Formula, Space group, System, observed, Theory, Remark, Result
Ba2S3, I41md, "(110) surface, 4.3 Å film", -, HSE06, -, ionization potential 4.9 eV
β-CuCl, -, "(11-20)-oriented surface, 7.5 Å thick", -, GGA-PBEsol, -, ionization potential 5.3 eV
GeScSbSe4, R3m, "2D slab, 1-layer", -, vdW-DF-cx, -, formation enthalpy -0.5 eV per atom
molybdenite (MoS2), P63/mmc, "Fe-on-Mo substitution, 1/8 substitution", -, PBE+D3(BJ), -, net spin magnetization integrated over the cell 2.005 μ_B; maximum local spin moment 1.754 μ_B
ordered Ga0.5Al0.5As0.25P0.75, Fmm2, -, -, GFN1-xTB (tight binding), -, formation energy referenced to the P-4m2 phases of GaAlP2 and GaAlAs2 -20.66 meV atom⁻¹
ordered Zr0.5Hf0.5TaN, P4mm, -, -, r²SCAN, -, DOS within ~0.4 eV of E_F 0.484 states/eV per atom
HgInAlO4, R3m, "(11-20) surface, 8.4 Å film", -, PBEsol+D3(BJ), doubtful: it includes the strain energy of another functional's geometry, surface formation energy 1.5 J/m^2
CuBiSeO, P4/nmm, -, -, TPSS, -, calculated smallest valence-to-conduction band gap at the same k-point 0.347 eV
Ti2CGe MAX phase, P63/mmc, "Mo-on-Ti substitution, 1/16 substitution", -, GGA-PBEsol, doubtful: it includes the strain energy of another functional's geometry, substitution energy 1.1 eV
Ca4SnPbO8, P2/m, -, -, r2SCAN+rVV10, -, isotropic aggregate V_S 3.468 km s⁻¹; Debye characteristic temperature from elastic data 486.0 K
ordered GaP0.5Sb0.25As0.25, I-4, "neutral antisite Ga on the As sublattice, pure-element reservoirs, 40-atom supercell", -, LDA, doubtful: it includes the strain energy of another functional's geometry, formation enthalpy 1.8 eV
ordered InP0.5As0.5, P3m1, "(11-20)-oriented surface, 6.4 Å thick", -, GGA-PBE, -, E_vac − E_CBM 4.2 eV
ordered Sn2SbBr0.5Cl0.5, P2/m, -, -, GGA-PBE, -, volume per atom 32 Å3/atom
L10 FeNi, P4/mmm, -, "FeNi (alloy, Fm-3m): ordered moment 2.6 μB (for Fe, neutron diffuse scattering)", r²SCAN, -, DOS within ~0.2 eV of E_F 0.566 states/eV per atom; average Fermi velocity 5.370 10⁵ m/s; degree of spin polarisation around E_F -51.21 %; maximum local spin moment 2.831 μ_B
CrFeO3, R-3, -, "CrFeO3 (alloy, R-3c): band gap 1.67 eV (diffuse reflectance at room temperature)", r2SCAN+rVV10, -, calculated largest spacing between adjacent energy levels near the Fermi level 0.910 eV; calculated HOMO-LUMO energy gap ΔE_HL 0.910 eV
rutile TiO2, -, "(100)-oriented surface, 4.6 Å thick", "bulk TiO2 (rutile, P42/mnm): band gap 3.0 eV", GGA-PBEsol, -, calculated VBM–CBM gap 3.3 eV
alpha-cristobalite-like CO2, P41212, -, -, HSE06, -, calculated smallest valence-to-conduction band gap at the same k-point 9.077 eV
Pt3SeS5, -, sheet, -, HSE06, doubtful: it includes the strain energy of another functional's geometry, E_mix (reference: PtSe2 and PtS2 sheets of the same type) 4.526 meV atom⁻¹
ZnMg5O6, Cmmm, "neutral vacancy on the O sublattice (site 2 of 4), 24-atom host supercell", -, PBE0, -, calculated largest spacing between adjacent energy levels near the Fermi level 3.464 eV; calculated HOMO-LUMO energy gap ΔE_HL 3.464 eV
ordered Hf0.5Zr0.5GeO4, Pm, -, -, MACE-MPA-0 (machine-learned potential), -, volume per atom 12 Å3/atom
MnFe, P4/mmm, "(101)-oriented surface, 7.9 Å thick", -, LDA, doubtful: it includes the strain energy of another functional's geometry, surface formation energy 3.4 J/m^2
Cr2WP3, P-6m2, "neutral antisite P on the Cr sublattice, pure-element reservoirs, 24-atom supercell", -, GGA-PBE, -, formation enthalpy 3.4 eV
Ga3PAs2, P3m1, "neutral Ga self-interstitial, pure-element reservoirs, 24-atom supercell", -, PBE+D3(BJ), doubtful, formation enthalpy 2.7 eV
orthorhombic tridymite (SiO2), C2221, "(110)-oriented surface, 13.2 Å thick", "SiO2 (amorphous): mean surface energy 0.259 J/m² (296 K, surface enthalpy, dried precipitated silica gel, heat of solution calorimetry)", SevenNet-0+D3(BJ) (machine-learned potential), -, surface formation energy 1.9 J/m^2
YScO3, C2/m, "neutral vacancy on the Sc sublattice, pure-element reservoirs, 30-atom supercell", -, GGA-PBE, doubtful: it includes the strain energy of another functional's geometry, formation enthalpy 11.6 eV
GeO2, -, "(0001) film, about 10 Å thick, with Se for the outermost O", -, GGA-PBEsol, -, ionization potential 5.4 eV
BiS2, C2/m, "(001)-oriented surface, 22.0 Å thick", -, GGA-PBEsol, -, E_vac − E_CBM 3.9 eV
4Hb-TaSe2, P63/mmc, "sheet, 1 layer", -, r²SCAN, doubtful: it includes the strain energy of another functional's geometry, formation enthalpy -0.9 eV per atom
VGaC2, P3m1, "Ge-on-Ga substitution (4-fold site), 1/8 substitution", -, PW91, -, DOS within ~0.4 eV of E_F 0.380 states/eV per atom
ordered BaSi0.25Ge0.75O3, P1, -, -, GGA-PBEsol, -, calculated VBM–CBM gap 3.7 eV
wurtzite HgSe, P63mc, "(10-10)-oriented surface, 11.3 Å thick", -, GGA-PBEsol, -, E_vac − E_CBM 5.0 eV
ZnGa2S4, -, "In substituting for Zn in a sheet, 1 in 4", -, PBE+D3, doubtful: it includes the strain energy of another functional's geometry, substitution energy 0.7 eV